First-principles data

Task: estimate the DFT-HSE06 result for PbSnI4 in R-3m (+0.5% biaxial strain in the (0001) plane).
Answer: computed VBM–CBM gap 2.53 eV

Task: estimate the DFT-PBEsol result for monoclinic Cu2ScAlO4 in #12.
Answer: computed VBM–CBM gap 2.01 eV

Q: What does DFT-r2SCAN give for monoclinic GeAs2S2Te2 in #8 (fixed GeSb2S2Te2 cell)?
A: The computed VBM–CBM gap is 0.27 eV.

Q: What does HSE06@PBE give for orthorhombic Ga2AlN3 in #36?
A: The computed VBM–CBM gap is 3.97 eV.
Measurements on Ga2AlN3 (alloy, P63mc) find a band gap of 4.09 eV (film, photoluminescence peak).

Q: What does DFT-r2SCAN give for hexagonal Ti5Ge3 in #193 (uniaxial strain ε = -2% along [1-100])?
A: The computed VBM–CBM gap is 0.00 eV.
Measurements on unstrained Ti5Ge3 (P63/mcm) find a band gap of 0 eV (metallic, no gap).

Q: What does PW91 give for L10 NiFe (initialized in the P4/mmm phase)?
A: The computed VBM–CBM gap is 0.00 eV.

Q: What does PBE0@PBE give for tetragonal NaAgO in #139 (initialized in the I-4m2 phase)?
A: The computed VBM–CBM gap is 3.14 eV.

Q: What does DFT-r2SCAN give for tetragonal MnAgAl2 in #123 (fixed MnNiAl2 cell)?
A: The computed VBM–CBM gap is 0.00 eV.

Task: estimate the r²SCAN+D3(BJ)-ATM result for Sc3GaN4 in R-3m.
Answer: computed VBM–CBM gap 0.89 eV

Q: What does HSE06@PBE give for hexagonal PbSi4C7 in #174 (uniaxial strain ε = +0.75% along [1-100])?
A: The computed VBM–CBM gap is 0.71 eV.

Q: What does B3LYP give for hexagonal WSi2 in P6222 (+2.25% biaxial strain in the (10-10) plane, other dimensions held)?
A: The computed VBM–CBM gap is 0.86 eV.
In the lab, WSi2 (hexagonal, P6222) shows a band gap of 0.4 eV (film, resistivity vs temperature).

Task: estimate the DFT-PBEsol result for orthorhombic Si3GeSn2 in #44 (biaxially strained by +1% in the (001) plane) (remark: doubtful: the gap is so narrow that the bands may be crossed or inverted).
Answer: computed VBM–CBM gap 0.07 eV

Q: What does HSEsol give for rhombohedral ScAlN2 in #166?
A: The computed VBM–CBM gap is 1.86 eV.

Q: What does GW (G0W0@PBE) give for 4H-SiC in #186 (at 12 GPa, starting from the P63mc structure (form 1))?
A: The computed VBM–CBM gap is 3.16 eV.
Measurements on SiC (4H, P63mc) at ambient pressure find a band gap of 3.23 eV (approximate).

Q: What does DFT-PBE give for rhombohedral Pt2Te3 in #166?
A: The computed VBM–CBM gap is 0.00 eV.

Task: estimate the DFT-PBEsol result for YCl3 in P63/m.
Answer: computed VBM–CBM gap 3.98 eV